Calculations on Ca₃Zn₃BiSb₂H₃ (No. 146) with HSE06 yield a theoretical band gap of 1.4 eV.
Calculations on Co2C (Pnnm) (-1.5% biaxial strain in the (001) plane) with PET-OMat-S (machine-learned potential) yield a volume of 9 Å³/atom. Measurements on unstrained Co2C (Pnnm) find a volume of 9.38 Å³/atom (diffraction).